Benchmark for perovskite KZnF3

Debye temperature. Calculations give 423.6 K with GGA-PBEsol, 420.5 K with WC, 441 K with r2SCAN meta-GGA, 420.9 K with PET-OMAD-S (machine-learned potential), 401.9 K with PET-OMat-S (machine-learned potential), 406.2 K with GGA-PBE and 444.2 K with DFT-LDA. Measurements give 437 K (from elastic constants, quoted as experimental), 437.3 K (cubic perovskite, 295 K, from elastic constants, from Hill-average sound velocities, ultrasonic pulse) and 438 K (295 K, from elastic constants, VRH average of room-temperature elastic constants of Rousseau et al.).

Electronic dielectric constant. Calculations give 2.275 with r2SCAN+D3(BJ), 2.32 with RPBE, 2.404 with GGA-PBEsol, 2.18 with B3LYP, 2.17 with PBE0, 2.27 with r2SCAN meta-GGA, 2.35 with BLYP, 2.18 with HSE06 hybrid DFT, 2.27 with r2SCAN, on the r2SCAN+D4 structure, 2.33 with revPBE, 2.37 with GGA-PBE, 2.38 with PBE+D3, 2.14 with r2SCAN0 and 2.46 with DFT-LDA. Experiment gives 2.17 (single crystal, infrared reflectivity at room temperature) and 2.34 (cubic perovskite).

Density. Calculations give 4.03 g/cm³ with GGA-PBEsol, 3.95 g/cm³ with HSE06 hybrid DFT, 4.05 g/cm³ with r2SCAN meta-GGA, 4.1 g/cm³ with r2SCAN+rVV10 and 4.06 g/cm³ with HSE06+D3. Experiment gives 4.02 g/cm³ (perovskite) and 4.024 g/cm³ (cubic perovskite, 295 K, X-ray density).